Simulation summary

Compound  Space group  Case  Functional  Remark  Result  experimental value
Ba2SrHf3O9  P-3m1  -  r2SCAN+rVV10  doubtful  hole effective mass (harmonic mean over directions) 1.225 m₀  -
Ti2TaWN4  P3m1  +3% biaxial strain in the (0001) plane  PBE  -  DOS within ~0.2 eV of E_F 0.435 states/eV per atom  -
V₂W₃  C2/m  +2.4% uniaxial strain along [001]  PBEsol  -  longest V–X distance (X = first-shell neighbor) 3.098 Å; mean transverse normal strain -0.824 %  -
PbCdSSe  R3m  +1.5% biaxial strain in the (0001) plane  PBE0  -  calculated lowest direct band-gap energy E_dir 2.284 eV  -
ordered W₀.₂₅Mo₀.₇₅  Cmmm  -  r2SCAN  -  a 3.159 Å; b-axis lattice constant 4.474 Å; cell length c 8.930 Å; theoretical density 12.41 g/cc; nearest-neighbor distance averaged over all atoms 2.733 Å  -
AlF3  Pm-3m  -2% biaxial strain in the (001) plane  GW (G₀W₀@PBE)  -  calculated lowest direct band-gap energy E_dir 13.55 eV  unstrained AlF3 (R-3c): band gap = 11.0 eV (approximate value)
LaFe₄Ni₅In₂  P4/mbm  -  PBE  -  a 8.465 Å; cell length c 4.877 Å  -
Sr₂MoCrO₆  P4/mmm  +2% biaxial strain in the (001) plane  PBE  not the ground state  DOS within ~0.2 eV of E_F 0.307 states/eV per atom; DOS spin polarization near E_F 8.12 %; maximum atom-resolved spin moment 2.287 μB  -
Sr₂RuSnO₆  I4/m  +2.4% uniaxial strain along [100], other dimensions held  PBE  not the ground state  DOS within ~0.2 eV of E_F 0.336 states/eV per atom; DOS spin polarization near E_F -98.99 %; maximum atom-resolved spin moment 1.423 μB; strain energy per atom 3.967 meV atom⁻¹; tension-positive uniaxial stress 4.775 GPa  -
IrPtSi₂  Pmc2₁  -  PET-OMat-S (machine-learned potential)  without LO-TO splitting  maximum zone-center phonon frequency (no LO-TO splitting) 424 cm⁻¹  -
ordered Sn₀.₇₅Ge₀.₂₅O₂  Immm  -  MACE-MPA-0 (machine-learned potential)  -  cell volume per atom 11.8 Å3/atom  -
CsNiCl₃  P6₃/mmc  +1.2% uniaxial strain along [0001]  r2SCAN  -  a 7.199 Å; cell length c 5.999 Å; theoretical density 3.675 g/cc; nearest-neighbor distance averaged over all atoms 2.651 Å; d_min(Cl–first shell) 2.413 Å; longest Cl–X distance (X = first-shell neighbor) 2.413 Å  unstrained CsNiCl3 (P63/mmc): a = 7.119, c = 5.909 Å (100 K, diffraction)
TiInP₂  P4/mmm  on the lattice of ScInP2  LDA  -  DOS within ~0.2 eV of E_F 0.659 states/eV per atom; Fermi velocity averaged over the Fermi surface 4.422 10⁵ m/s; maximum atom-resolved spin moment 0.000 μB  -
TiHf₂Si₆  C222  -  PBEsol  -  formation energy -0.60 eV per atom  -
ordered HfGe₀.₅Si₀.₅O₄  I4̄  -  PBEsol  doubtful: it includes the strain energy of another functional's geometry  formation energy -2.95 eV per atom  -
BaF₂  Fm3̄m  on the lattice of SrF2  PBEsol  -  softest optical mode frequency at q = 0 (negative if unstable) 299.0 cm⁻¹; mean clamped-ion dielectric constant 2.617; orientationally averaged refractive index in the long-wavelength limit 1.618; optical birefringence (extraordinary minus ordinary) 0.000  unstrained BaF2 (fluorite, Fm-3m): electronic permittivity = 2.17 (298 K); unstrained BaF2 (phase not stated): refractive index = 1.475 (wavelength not clearly stated)
SiO2  P6222  -  WC  -  calculated lowest direct band-gap energy E_dir 5.806 eV  SiO2 (P42/mnm): optical gap = 8.75 eV (single crystal, 290 K, optical absorption threshold)
YScGaN₃  P3m1  on the lattice of YScInN3  HSE06  -  calculated E_g 1.96 eV  -
Ti₃CrN₄  Pm3̄m  -  PBE  -  DOS within ~0.2 eV of E_F 0.382 states/eV per atom; DOS spin polarization near E_F -6.54 %; maximum atom-resolved spin moment 2.132 μB  -
IrCu  Cmmm  -  PBEsol  -  formation energy 0.21 eV per atom  -
ordered Zr₀.₂₅Ti₀.₇₅O₂  C222  +1.5% uniaxial strain along [010]  PBE  -  a 5.424 Å; b-axis lattice constant 10.18 Å; cell length c 5.431 Å; theoretical density 4.019 g/cc; nearest-neighbor distance averaged over all atoms 1.952 Å; d_min(Ti–first shell) 1.923 Å  -
NaTlV₂O₆  C2/c  -  r2SCAN  -  maximum atom-resolved spin moment 0.000 μB  -
Pb₂CGe  P4̄m2  -  PET-OMat-S (machine-learned potential)  -  second-order elastic constant C44 27.56 GPa; Poisson's ratio (Voigt–Reuss–Hill average) 0.351; v_L (polycrystal) 3.115 km/s; polycrystalline shear wave velocity 1.492 km/s; Debye characteristic temperature from elastic data 168.5 K  -
ordered Cd₀.₈Hg₀.₂Se  I4̄m2  -  WC  doubtful: the gap is so narrow that the bands may be crossed or inverted  calculated lowest direct band-gap energy E_dir 0.095 eV  -
Ga5AlN6  P3m1  -1.5% biaxial strain in the (0001) plane  PET-OMat-S+D3(BJ) (machine-learned potential)  -  strain energy per atom 6.953 meV atom⁻¹; mean biaxial stress (tension positive) -6.782 GPa  -
ordered Ge₀.₁Si₀.₉  R3m  -  PBE  doubtful: the k-points may have missed a band edge, or a crossing of bands  conduction-band effective mass 0.28 m₀  -
Fe₃CoPt₃Ni₅  Pmm2  -  r2SCAN  -  magnetic moment 1.38 μB per atom  -
KNaGeAs₂  Ima2  -1.5% biaxial strain in the (001) plane  WC  -  calculated lowest direct band-gap energy E_dir 0.609 eV  -
YSc₆InN₈  Pm  -  LDA  -  a 6.371 Å; b-axis lattice constant 3.194 Å; cell length c 9.036 Å; theoretical density 5.288 g/cc; nearest-neighbor distance averaged over all atoms 2.203 Å; β (conventional cell) 90.21 °  -
AgAuHgSiS₄  I4̄  -  PET-OMAD-S (machine-learned potential)  -  cell volume per atom 21.6 Å3/atom  -
wurtzite AlP  -  on the lattice of GaP  PBE  -  softest optical mode frequency at q = 0 (negative if unstable) 105.5 cm⁻¹; mean clamped-ion dielectric constant 8.181  unstrained AlP (F-43m): electronic permittivity = 7.54
chalcopyrite CuGaSe2  I-42d  -  HSE06  -  calculated E_g 1.15 eV  band gap = 1.7 eV (chalcopyrite, direct)